DFT-PBE run on vanadium(V) sulfide [Pmmn] finished: atomic volume = 28.4 Å³ per atom
DFT-PBE run on Pb7S2Se5 [R-3m] finished: atomic volume = 29.2 Å³ per atom
DFT-PBE run on La6V23C [Fm-3m] finished: atomic volume = 17.1 Å³ per atom
DFT-PBEsol run on TaSiC2 [P6_3mc] finished: atomic volume = 12.1 Å³ per atom
DFT-PBE run on DyRuSi [Pnma] finished: atomic volume = 17.9 Å³ per atom
DFT-PBEsol run on γ-tin difluoride [P4_12_12] finished: atomic volume = 17.4 Å³ per atom; vs experiment: SnF2 (P212121): volume = 18.11 Å³/atom (diffraction)
MACE-MPA-0 (machine-learned potential) run on Ge2BiSb3Te8 [Cm], -1.6% uniaxial strain along [100] finished: atomic volume = 33.9 Å³ per atom
PET-OMat-S (machine-learned potential) run on HfAuGa [P-6m2], +4.5% biaxial strain in the (0001) plane (remark: doubtful) finished: atomic volume = 18.7 Å³ per atom
DFT (LDA) run on In4AsN3 [P-43m] finished: atomic volume = 17.9 Å³ per atom
revPBE+D3(BJ) run on H4NF [P6_3mc] finished: atomic volume = 10.2 Å³ per atom; vs experiment: volume = 10.17 Å³/atom (diffraction)
PBE+D3 run on SnGe9 [Imm2], at 6 GPa finished: atomic volume = 22.9 Å³ per atom
PW91 run on WNb3 [P4/mmm], +1.6% biaxial strain in the (100) plane finished: atomic volume = 17.8 Å³ per atom
PET-MAD-S 1.6 (machine-learned potential) run on PF4Br [P4/nmm] finished: atomic volume = 18.2 Å³ per atom
MACE-MPA-0 (machine-learned potential) run on Ga2Al2AsSb3 [R3m], -0.5% biaxial strain in the (0001) plane finished: atomic volume = 28.2 Å³ per atom
CHGNet 0.3.0 (machine-learned potential) run on HgCdSTe [R3m] finished: atomic volume = 31.0 Å³ per atom
GFN1-xTB (tight binding) run on SnSi5Ge6 [Pmm2], -0.75% uniaxial strain along [010] finished: atomic volume = 23.7 Å³ per atom
DFT-PBEsol run on Sc2GaAlN4 [P3m1], +0.8% biaxial strain in the (0001) plane finished: atomic volume = 12.6 Å³ per atom
DFT-PBEsol run on ordered Ti0.5Hf0.5S2 [Cmmm] finished: atomic volume = 20.5 Å³ per atom
SevenNet-0 (machine-learned potential) run on elemental tantalum [Fm-3m] finished: atomic volume = 18.8 Å³ per atom; vs experiment: Ta (P-421m): volume = 18.34 Å³/atom (diffraction)
DFT-PBEsol run on ordered Ge0.25Si0.75O2 [Fmm2], at 12 GPa finished: atomic volume = 16.9 Å³ per atom
PBE+D3(BJ) run on indium(II) telluride [R3m] finished: atomic volume = 35.2 Å³ per atom; vs experiment: InTe (Fm-3m): volume = 29.22 Å³/atom (diffraction)
PET-OMat-S (machine-learned potential) run on LiNaClBr [R3m], +3% biaxial strain in the (0001) plane finished: atomic volume = 23.0 Å³ per atom
CHGNet 0.3.0 (machine-learned potential) run on Ru3O4 [Fd-3m] finished: atomic volume = 11.3 Å³ per atom
PBE+D3(BJ) run on wurtzite InN [P63mc] finished: atomic volume = 15.8 Å³ per atom; vs experiment: volume = 15.39 Å³/atom (diffraction)
AM05 run on PdCuAl2 [P-3m1] finished: atomic volume = 15.6 Å³ per atom
PBE+D3(BJ) run on GeSiC2 [R3m], at 4 GPa finished: atomic volume = 11.5 Å³ per atom
DFT-PBE run on W7Re [P-4m2] finished: atomic volume = 16.1 Å³ per atom
SevenNet-l3i5 (machine-learned potential) run on NiCuAl5 [Cm] finished: atomic volume = 14.5 Å³ per atom
DFT-PBE run on LaSmCuO4 [I4mm] finished: atomic volume = 13.9 Å³ per atom
DFT-PBE run on SrMgF4 [Cmc21], -2% biaxial strain in the (001) plane finished: atomic volume = 13.6 Å³ per atom; vs experiment: unstrained SrMgF4 (P21): volume = 13.20 Å³/atom (150 K, diffraction)
PET-OMat-S+D3(BJ) (machine-learned potential) run on Sc2Y2AlN5 [R3m], at 20 GPa finished: atomic volume = 10.9 Å³ per atom
revPBE+D3(BJ) run on ordered InSe0.25S0.75 [P3m1] finished: atomic volume = 26.4 Å³ per atom